1. PbCd2SeTe2 [P3m1], pressurized to 0.5 GPa: hybrid DFT (HSE06) ΔV/V0 -1.371 %
2. intermetallic NbMn8Fe3 [P3m1]: DFT (PBEsol) (remark: doubtful) net magnetic moment μ 0.2 μB per atom
3. post-aragonite CaCO3 [Pmmn], at 6 GPa: PET-MAD-S 1.6 (machine-learned potential) atomic volume 10 Å³ per atom; vs observed: CaCO3 (R-3c) at ambient pressure: volume 12.25 Å³/atom (297 K, diffraction)
4. SrRhO6I [P312]: RPA@r2SCAN ΔEf -1.3 eV/atom
5. intermetallic MoPtGa [Cmmm]: DFT (PBEsol) atomic volume 15 Å³ per atom
6. calcium molybdenum selenide (CaMoSe4) [I41/a]: DFT (PBEsol) ΔEf -0.6 eV/atom
7. SrPbW2Se8 [I-4]: DFT (r2SCAN) calculated energy band gap 0.9 eV
8. intermetallic Ca2Zn5Al2 [P4/mmm]: DFT (LDA) minimum optical phonon frequency ω_min at the Γ point (imaginary modes negative) -72.07 cm-1
9. RuPtNi2Ge2 [P4mm]: DFT (r2SCAN) atomic volume 13 Å³ per atom
10. NBT [C2/c]: DFT (PBEsol) ΔEf -2.4 eV/atom
11. manganese germanide (Mn8Ge) [I4/mmm], (001) biaxial strain, ε = +1.6%: hybrid DFT (HSE06) atomic volume 11 Å³ per atom
12. intermetallic TaWFe4 [P-3m1]: DFT (r2SCAN) atomic volume 13 Å³ per atom
13. BeZn3SSe3 [Cm]: GLLB-SC electron band mass 0.18 mₑ
14. yttrium titanium tantalum oxide (YTiTa2O8) [I-4]: DFT (PBEsol) net magnetic moment μ 0.1 μB per atom
15. Cs2PdS2 [Cmc21]: hybrid DFT (HSE06) calculated energy band gap 2.2 eV
16. Hg2ZnSTe2 [I-4m2]: DFT (r2SCAN) G_VRH 17.02 GPa, Hill Young's modulus EH 45.68 GPa, elastic stiffness coefficient c11 77.98 GPa, elastic stiffness coefficient c12 26.09 GPa, elastic stiffness coefficient c13 41.21 GPa, elastic stiffness coefficient c33 61.63 GPa
17. intermetallic Hf6SnBi2 [P-62m], [0001] axis strained uniaxially by -1.5%: DFT (r2SCAN) atomic volume 23 Å³ per atom
18. nitrogen [P63/mmc], (0001) biaxial strain, ε = -1%: HSE06+D3 calculated energy band gap 9.2 eV; vs observed: N2 (Pa-3): optical gap 8.5 eV (film, 6 K, VUV absorption)
19. scandium nickel gallium oxide (Sc2NiGaO6) [R3], in the Sc2NiAlO6 lattice: optB88-vdW calculated energy band gap 0.0 eV
20. wurtzite BeTe [P63mc]: DFT (PBEsol) elastic stiffness coefficient c13 23.37 GPa, elastic stiffness coefficient c33 138.4 GPa, elastic stiffness coefficient c44 33.30 GPa, Voigt-Reuss-Hill Poisson ratio ν_VRH 0.225, isotropic aggregate VP 4.713 km s⁻¹, transverse acoustic velocity vT in polycrystalline form 2.808 km s⁻¹
21. La5Si2O12 [C2/m]: DFT (r2SCAN) ΔEf -3.3 eV/atom
22. intermetallic Sr2IrCu [R3m]: PET-OMat-S (machine-learned potential) compression modulus 37 GPa
23. In3Al2As3Sb2 [Imm2]: PET-OMat-S (machine-learned potential) (remark: without LO-TO splitting) highest optical phonon frequency at Γ 324 cm-1
24. LaZrPd6 [P4/mmm]: r2SCAN-L atomic volume 18 Å³ per atom